Computed values

1. Ge2SiP3 [Cm, monoclinic], 2D form, 2L: PBE+D3(BJ) ⟨dNN⟩ 2.319 Å, vertical height h between the lowest and highest atoms 11.17 Å, average layer-to-layer distance 6.277 Å
2. Hg3SeTe2 [P3m1, trigonal], neutral mercury-on-tellurium antisite defect (HgTe) (site 2 of 2), supercell of 24 atoms: GGA-PBEsol average outward movement of the atoms coordinating the defect site 0.046 Å, largest atomic shift in the host crystal 0.324 Å
3. hexagonal tungstia [P6/mmm, hexagonal]: GGA-PBE theoretical band-gap energy 0.65 eV; vs experimental value: WO3 (hexagonal, P6/mmm): band gap = 2.74 eV (nanostructure, UV-vis diffuse reflectance)
4. Co-Ni-Cu compound Co2NiCu [I4/mmm, tetragonal], (100)-oriented surface, d_slab = 6.9 Å: GGA-PBEsol magnetization M 1.04 μB per atom
5. columbium carbide (NbC) [F-43m, cubic]: TPSS density of electronic states g(E) within roughly 0.4 eV on either side of the Fermi level 0.487 states/eV per atom
6. laitakarite (Bi4Se3) [R-3m], neutral Bi vacancy (next to 3 Bi and 3 Se), 28-atom cell, Se-rich: PBEsol+D3(BJ) (remark: doubtful: it includes the strain energy of another functional's geometry) ΔEf 1.37 eV
7. yttrium gallium oxide YGaO3 [R-3c, rhombohedral]: GGA-PBEsol theoretical band-gap energy 4.08 eV
8. zirconium titanium nitride ZrTi2N3 [P-3m1, trigonal], molybdenum replacing titanium (MoTi), 1 of 8 replaced: PET-OMat-S (machine-learned potential) ΔE_sub 2.84 eV
9. GaAl3N4 [P3m1], Ge substituting for Ga, 1 in 4: r²SCAN a-axis lattice constant 3.129 Å, c 10.16 Å, average distance from the dopant site to its 4 nearest neighbors 1.988 Å, ΔV_atom/V_atom 1.125 %
10. NiFe [R-3m], (10-10) surface, 5.0 Å film: GGA-PBEsol ⟨dNN⟩ 2.415 Å, extent of the slab's atomic coordinates along the surface normal 4.157 Å, smallest interatomic separation 2.391 Å
11. Hf2ZrSe6 [P-3m1], Ta substituting for Zr, 1 in 4: PBE+D3(BJ) (remark: doubtful) cell spin magnetic moment 0.103 μ_B, maximum atom-resolved spin moment 0.031 μ_B
12. HfOs2 [P63/mmc], (10-10) surface, 13.5 Å film: GGA-PBEsol work function Φ 3.78 eV
13. InGaAlAs3 [Pmm2], Zn substituting for Al (site 2 of 2), 12.5% Zn: GGA-PBEsol a-axis lattice constant 4.075 Å, lattice parameter b 12.32 Å, c 5.834 Å, average distance from the dopant site to its 4 nearest neighbors 2.441 Å, ΔV_atom/V_atom -0.219 %
14. rock-salt rubidium bromide(110) surface [Fm-3m, cubic], d_slab = 9.7 Å: PBE0@PBE VBM depth below vacuum 6.81 eV
15. lanthanum cobalt silicide LaCoSi, (100) slab, ≈8-Å-thick layer, indices in the ordered crystal's lattice basis: r²SCAN work function Φ 2.88 eV
16. FeB-type titanium monosilicide(010) surface, d_slab = 9.1 Å: GGA-PBE density of electronic states g(E) within roughly 0.2 eV on either side of the Fermi level 0.587 states/eV per atom